According to r2SCAN, F₆PdPt (space group R3̄) has a mean atomic volume of 13 Å³ per atom. Measurements on it find a volume of 13.11 Å³/atom (diffraction). At the PET-OMAD-S (machine-learned potential) level, Pb2Cd2S3Se (space group R-3m) shows a mean atomic volume of 23 Å³ per atom. At the PET-MAD-S 1.6+D3(BJ) (machine-learned potential) level, Ca3At2I4 (space group P-1) shows a mean atomic volume of 41 Å³ per atom. According to r2SCAN, Mg3V2O8 (space group Cmce) (+1% biaxial strain in the (001) plane) has a mean atomic volume of 11 Å³ per atom.